DFT results

Q: What does PBEsol give for Zn3S2Se [P3m1, #156] (+1.2% isotropic strain within the (0001) plane)?
A: The energy relative to the unstrained cell is 2.515 meV/atom and the mean in-plane stress, positive in tension is 1.763 GPa.

Task: estimate the PBEsol result for cobalt (Co) [Fm-3m, #225].
Answer: magnetic moment 1.6 μB/atom
In experiments on Co (Fm-3m), the saturation moment per atom is 1.74 μB (fcc, saturation magnetization).

Task: estimate the PBE result for ZrTiNbN3 [Imm2, #44] (uniaxial strain ε = -0.75% along [100]).
Answer: longest distance from Ti to its first shell of neighbours 2.218 Å and mean transverse strain 0.197 %

Task: estimate the rVV10 result for magnesium oxide (MgO) [P4/mmm, #123] (remark: doubtful).
Answer: lattice constant c 3.965 Å

Q: What does rev-vdW-DF2 give for BiCoO2S [Pmm2, #25] (4.5 GPa)?
A: The lattice constant a is 3.433 Å, the lattice constant b is 4.196 Å, the lattice constant c is 4.840 Å, the density is 7.905 g/cm³ and the mean distance to the nearest neighbour is 2.042 Å.

Q: What does PET-MAD-S 1.6 (machine-learned potential) give for PbCd2Se3 [P-3m1, #164]?
A: The lowest optical phonon at the zone centre (negative if imaginary) is 46.37 cm⁻¹.

Q: What does PBE give for InGaAlN3 [P3m1, #156] (3 GPa)?
A: The lattice constant a is 3.276 Å, the lattice constant c is 16.14 Å, the density is 5.613 g/cm³, the mean distance to the nearest neighbour is 1.954 Å, the shortest distance from In to its first shell of neighbours is 2.085 Å and the longest distance from In to its first shell of neighbours is 2.188 Å.

Q: What does vdW-DF give for ordered Hf0.5Ti0.5O2 [P-4m2, #115] (remark: doubtful: it includes the strain energy of another functional's geometry)?
A: The formation energy is -3.4 eV/atom.
Experimentally, HfTiO4 (orthorhombic alpha-PbO2 type, disordered, Pbcn) has a formation enthalpy of -2034 kJ/mol (powder, 298 K, oxide-melt solution calorimetry with tabulated oxide enthalpies).

Task: estimate the PBEsol result for ordered CoNiGe0.5Si1.5 [Pm, #6].
Answer: density of states within about 0.2 eV of the Fermi level 0.361 states/eV per atom

Q: What does MACE-MPA-0+D3(BJ) (machine-learned potential) give for GaAlN2 [Pm]?
A: The energy relative to the Pmn21 structure is 1.28 meV/atom.

Q: What does PBE give for CoPd [P-6m2]?
A: The volume is 13 Å³/atom.

Q: What does PBEsol give for Mg2Cd4ZnSe7 [R3m, #160]?
A: The lattice constant a is 4.228 Å, the lattice constant c is 72.61 Å, the density is 4.947 g/cm³ and the mean distance to the nearest neighbour is 2.566 Å.

Q: What does PBE give for ordered NiGe0.25Si0.75 [R3, #146]?
A: The density of states within about 0.2 eV of the Fermi level is 0.359 states/eV per atom.

Task: estimate the AM05 result for L1₂-ordered AgPt3.
Answer: calculated band gap 0.0 eV

Task: estimate the PET-MAD-S 1.6 (machine-learned potential) result for tetragonal BaTiO3 [P4mm] (on the lattice of PbTiO3).
Answer: lowest optical phonon at the zone centre (negative if imaginary) 159.9 cm⁻¹

Q: What does MACE-MPA-0 (machine-learned potential) give for SrRuO2S [P4/mmm, #123]?
A: The elastic constant C44 is 14.78 GPa and the Poisson's ratio (Hill average) is 0.386.